DFT results

We ran GFN1-xTB (tight binding) on Al3P2As (space group Imm2) and found that its shear modulus (VRH average) is 35.36 GPa and its Young's modulus (Voigt–Reuss–Hill average) is 90.69 GPa. When monoclinic B$_{4}$N$_{3}$P (space group Cm, no. 8) (+3.6% [010]/[100] shear strain) is calculated with PBEsol, the reciprocal of the direction-averaged inverse hole effective mass is 0.341 m₀, the energy difference ΔE with respect to the unstrained lattice is 6.745 meV/atom and the σ$_{shear}$ is 8.238 GPa. As measured, unstrained NaVO2 (C2/m) has an ordered moment of 0.98 μB (powder, for V). We ran PBEsol on rhombohedral NaVO$_{2}$ (space group R$\bar{3}$m, no. 166) (-1.5% equibiaxial strain in (001)) (remark: not the ground state) and found that its highest spin moment of any atom is 1.616 μB, its energy difference ΔE with respect to the unstrained lattice is 3.903 meV/atom and its average in-plane normal stress (+ tensile, − compressive) is -2.236 GPa. We ran PBE on monoclinic TaMo$_{3}$N$_{2}$ (space group C2/m, no. 12) and found that its average volume per atom is 12 Å³/atom. We ran EAM (force field) on monoclinic Co$_{3}$Cu$_{5}$ (space group P2/m, no. 10) and found that its lowest ω$_{opt}$(Γ) (< 0 if imaginary) is 84.14 cm-1. We ran PBE on rhombohedral ScBi$_{2}$FeO$_{6}$ (space group R3, no. 146) (-0.5% equibiaxial strain in (0001)) and found that its a-axis lattice constant is 5.687 Å, its c lattice constant is 14.45 Å, its crystal density is 7.566 g/cm^3, its mean nearest-neighbour (NN) spacing is 2.070 Å, its minimum distance from Fe to its nearest neighbors is 1.977 Å and its longest Fe bond length in the first coordination shell is 2.192 Å. We ran PBEsol+D3 on berndtite (tin(IV) sulfide) (space group P$\bar{3}$m1, no. 164) (+3% equibiaxial strain in (0001)) and found that its energy difference ΔE with respect to the unstrained lattice is 16.68 meV/atom and its average in-plane normal stress (+ tensile, − compressive) is 4.013 GPa. When trigonal Rb$_{2}$IrF$_{6}$ (space group P$\bar{3}$m1, no. 164) is calculated with HSE06, the total magnetic moment per atom is 0.1 μ_B/atom. When Y2InGaO6 (space group P-6m2) is calculated with r2SCAN, the reciprocal of the direction-averaged inverse hole effective mass is 1.228 m₀. We ran PBEsol+D3(BJ) on hexagonal silicon dioxide (space group P6$_{3}$22, no. 182) and found that its lowest ω$_{opt}$(Γ) (< 0 if imaginary) is -75.08 cm-1. We ran rVV10 on hexagonal B$_{2}$NAs (space group P$\bar{6}$m2, no. 187) and found that its average volume per atom is 14 Å³/atom. When trigonal ordered In$_{0.25}$Ga$_{0.75}$Se$_{0.75}$S$_{0.25}$ (space group P3m1, no. 156) (at p = 4.5 GPa) is calculated with r2SCAN+D3(BJ), the a-axis lattice constant is 3.686 Å, the c lattice constant is 15.24 Å, the crystal density is 5.492 g/cm^3, the mean nearest-neighbour (NN) spacing is 2.429 Å, the minimum distance from In to its nearest neighbors is 2.560 Å and the longest In bond length in the first coordination shell is 2.563 Å.